DFT results

| Crystal | Space group | Case | Theory | Remark | Result | observed |
|---|---|---|---|---|---|---|
| V3Sr4O10 | I4/mmm | under biaxial strain of -1% in the (001) plane | DFT-PBE | - | a-axis lattice constant 3.812 Å; c lattice constant 28.48 Å; volumetric mass density 5.323 g/cm³; mean NN distance 2.089 Å; minimum distance from O to its nearest neighbors 1.906 Å; longest center-to-vertex distance in the O coordination polyhedron 2.002 Å | - |
| half-Heusler TiPtSn | F-43m | - | DFT-PBEsol | - | a-axis lattice constant 6.154 Å; volumetric mass density 10.30 g/cm³; mean NN distance 2.665 Å; minimum distance from Ti to its nearest neighbors 2.665 Å; longest center-to-vertex distance in the Ti coordination polyhedron 2.665 Å | a = 6.16 Å (diffraction) |
| 4H-silicon carbide | - | -1% [11-20] uniaxial strain | DFT-PBEsol | - | a-axis lattice constant 3.081 Å; c lattice constant 10.10 Å; volumetric mass density 3.227 g/cm³; mean NN distance 1.880 Å; minimum distance from Si to its nearest neighbors 1.879 Å; longest center-to-vertex distance in the Si coordination polyhedron 1.897 Å | unstrained SiC (4H, P63mc): a = 3.08 Å (may contain about 1 at% Al, X-ray diffraction), density = 3.16 g/cm³ |
| FePd (iron palladium) | P63/mmc | under biaxial strain of +1% in the (0001) plane | DFT-PBEsol | - | a-axis lattice constant 2.700 Å; c lattice constant 8.502 Å; volumetric mass density 10.04 g/cm³; mean NN distance 2.636 Å; minimum distance from Fe to its nearest neighbors 2.636 Å; longest center-to-vertex distance in the Fe coordination polyhedron 2.700 Å | - |
| ZnTe (zinc telluride) | P63mc | - | DFT-PBEsol | - | a-axis lattice constant 4.278 Å; c lattice constant 27.99 Å; volumetric mass density 5.777 g/cm³; mean NN distance 2.620 Å; minimum distance from Te to its nearest neighbors 2.618 Å; longest center-to-vertex distance in the Te coordination polyhedron 2.630 Å | ZnTe (cubic, F-43m): density = 5.72 g/cm³ (298 K) |
| ZnHgMgO3 | Cm | external pressure of 8 GPa | DFT-PBEsol | - | a-axis lattice constant 11.02 Å; lattice parameter b 3.236 Å; c lattice constant 4.712 Å; volumetric mass density 7.382 g/cm³; mean NN distance 1.971 Å | - |
| Cd5S2Se2Te | I-4m2 | - | DFT-r2SCAN | - | a-axis lattice constant 4.349 Å; c lattice constant 30.27 Å; volumetric mass density 5.290 g/cm³; mean NN distance 2.629 Å | - |
| ZrGe3O8 | C222 | under biaxial strain of +0.5% in the (001) plane | DFT-PBE | - | a-axis lattice constant 5.424 Å; lattice parameter b 9.756 Å; c lattice constant 5.386 Å; volumetric mass density 5.093 g/cm³; mean NN distance 1.933 Å; minimum distance from Ge to its nearest neighbors 1.898 Å | - |
| Al3P2As | Pmm2 | - | DFT-PBE | - | a-axis lattice constant 3.945 Å; lattice parameter b 11.84 Å; c lattice constant 5.575 Å; volumetric mass density 2.777 g/cm³; mean NN distance 2.401 Å; minimum distance from P to its nearest neighbors 2.380 Å | - |
| SnSi5C6 | R3 | under biaxial strain of -0.8% in the (0001) plane | DFT-PBEsol | - | a-axis lattice constant 5.422 Å; c lattice constant 15.56 Å; volumetric mass density 4.164 g/cm³; mean NN distance 1.895 Å; minimum distance from Sn to its nearest neighbors 2.104 Å; longest center-to-vertex distance in the Sn coordination polyhedron 2.105 Å | - |
| wurtzite mercury sulfide | - | -2.4% [11-20] uniaxial strain | DFT-PBE | - | a-axis lattice constant 4.259 Å; c lattice constant 6.965 Å; volumetric mass density 7.195 g/cm³; mean NN distance 2.591 Å; minimum distance from S to its nearest neighbors 2.591 Å; longest center-to-vertex distance in the S coordination polyhedron 2.602 Å | unstrained HgS (phase not stated): density = 7.72 g/cm³ |
| PbSi3C2Ge2 | Pm | +1% uniaxial strain along [001] | DFT-PBE | - | a-axis lattice constant 6.233 Å; lattice parameter b 3.207 Å; c lattice constant 14.37 Å; volumetric mass density 5.428 g/cm³; mean NN distance 2.137 Å; minimum distance from Si to its nearest neighbors 1.847 Å | - |
| MoNbTe4 | P-6m2 | - | rVV10 | - | a-axis lattice constant 3.691 Å; c lattice constant 13.82 Å; volumetric mass density 7.122 g/cm³; mean NN distance 2.804 Å; minimum distance from Nb to its nearest neighbors 2.829 Å; longest center-to-vertex distance in the Nb coordination polyhedron 2.829 Å | - |
| BiRbK2Cl6 | Fm-3m | - | DFT-r2SCAN | - | a-axis lattice constant 11.49 Å; volumetric mass density 2.562 g/cm³; mean NN distance 3.004 Å | - |
| W3NbSe8 | P-6m2 | under biaxial strain of +3% in the (0001) plane | r2SCAN+rVV10 | - | a-axis lattice constant 3.440 Å; c lattice constant 25.81 Å; volumetric mass density 8.013 g/cm³; mean NN distance 2.570 Å; minimum distance from Se to its nearest neighbors 2.561 Å; longest center-to-vertex distance in the Se coordination polyhedron 2.595 Å | - |
| SnSi2Ge3 | Imm2 | under biaxial strain of -2.4% in the (001) plane | DFT-PBEsol | - | a-axis lattice constant 3.945 Å; lattice parameter b 11.82 Å; c lattice constant 5.833 Å; volumetric mass density 4.794 g/cm³; mean NN distance 2.407 Å; minimum distance from Sn to its nearest neighbors 2.578 Å | - |
| WTaC2 | P4/mmm | - | DFT-PBEsol | - | a-axis lattice constant 3.111 Å; c lattice constant 4.385 Å; volumetric mass density 15.21 g/cm³; mean NN distance 2.193 Å; minimum distance from W to its nearest neighbors 2.193 Å; longest center-to-vertex distance in the W coordination polyhedron 2.200 Å | - |
| GaTa2Sc2As | F222 | under biaxial strain of +0.8% in the (010) plane | DFT-PBE | - | a-axis lattice constant 5.324 Å; lattice parameter b 8.864 Å; c lattice constant 9.388 Å; volumetric mass density 8.943 g/cm³; mean NN distance 2.743 Å; minimum distance from As to its nearest neighbors 2.662 Å | - |
| MoWS3Se | Cm | under biaxial strain of +0.75% in the (100) plane | r2SCAN+D3(BJ) | - | a-axis lattice constant 12.62 Å; lattice parameter b 3.227 Å; c lattice constant 5.588 Å; volumetric mass density 6.708 g/cm³; mean NN distance 2.427 Å; minimum distance from W to its nearest neighbors 2.402 Å | - |
| H2NiSO5 | C2/c | - | DFT-PBE | - | a-axis lattice constant 6.760 Å; lattice parameter b 7.814 Å; c lattice constant 7.492 Å; volumetric mass density 3.236 g/cm³; mean NN distance 1.391 Å; conventional unit cell angle β 116.4 degrees | a = 6.829, b = 7.605, c = 7.463 Å (monoclinic kieserite type (alpha), single crystal, 293 K, C2/c setting, single-crystal XRD, on the paper's own axes), density = 3.357 g/cm³ (monoclinic, 293 K, X-ray density, powder X-ray diffraction) |
| LuTaO4 (lutetium tantalate) | Cmmm | - | DFT-PBEsol | doubtful | a-axis lattice constant 6.795 Å; lattice parameter b 6.981 Å; mean Lu-site bond distance (CN = 6) 2.172 Å | - |
| brookite (titanium dioxide) | - | - | DFT-PBE | - | a-axis lattice constant 5.177 Å; lattice parameter b 9.264 Å; c lattice constant 5.506 Å; volumetric mass density 4.017 g/cm³; mean NN distance 1.888 Å | a = 5.145, b = 9.184, c = 5.447 Å (diffraction, on the paper's own axes), density = 4.17 g/cm³ (brookite, theoretical density) |
| PtNi2 | P21/m | no spin | DFT-PBE | - | a-axis lattice constant 4.450 Å; lattice parameter b 2.673 Å; c lattice constant 6.354 Å; volumetric mass density 13.73 g/cm³; mean NN distance 2.540 Å | - |
| VTiO4 | Cmmm | +4.5% [001] uniaxial strain | DFT-PBE | - | a-axis lattice constant 6.411 Å; lattice parameter b 6.454 Å; c lattice constant 3.037 Å; volumetric mass density 4.303 g/cm³; mean NN distance 1.950 Å; minimum distance from Ti to its nearest neighbors 1.981 Å | - |